First-principles data

According to r2SCAN, HfRh [Immm] has a mean atomic volume of 17.6 Å³/atom. When HfRh (Pm-3m) is measured, the volume is 16.80 Å³/atom (diffraction).
According to r2SCAN, tetragonal Pu₃YRb₄O₁₂ [I4/mmm, No. 139] has a net μ_spin (SOC) of 4.72 μB per formula unit.
At the r²SCAN+rVV10 level, Hg2ZnTe3 [Cc] shows an average Bader charge of Hg of 0.17 e, an average Bader charge of Zn of 0.59 e and an average Bader charge of Te of -0.31 e.
At the HSE06 level, monoclinic C₄H₁₆B₁₀ [C2/c, No. 15] shows a calculated bandgap of 7.10 eV.
At the r²SCAN+rVV10 level, rhombohedral SnCa₂S [R-3m, No. 166] shows a C_abs/V of a small sphere in water (400–700 nm) of 33 μm²/μm³ and a C_abs/V of a small sphere in water (700–1350 nm) of 8.2 μm²/μm³.
According to r2SCAN, rhombohedral CuPd₂Co [R-3m, No. 166] has a real part of the dielectric function at 633 nm of -11 and an imaginary part of the dielectric constant at a wavelength of 633 nm of 22.
At the r2SCAN level, rhombohedral SnRh₆La₂B [R-3m, No. 166] shows a ΔHf of -0.63 eV/atom.
According to r2SCAN, orthorhombic Au₂Ag₃Pd₃ [Immm, No. 71] has a density of states at the Fermi level of 0.27 per eV per atom.